First-principles data

compound, space group, theory, volume [Å³/atom], lab value
TiC, P-6m2, MACE-MPA-0 (machine-learned potential), 11, TiC (Fm-3m): volume 10.13 Å³/atom (diffraction)